Benchmark for C6HOF5 (P21/c)

Volume
- calculated, r²SCAN+rVV10: 10.76 Å³/atom
- lab: 11.60 Å³/atom (130 K, diffraction)
- lab: 12.02 Å³/atom (269 K, diffraction)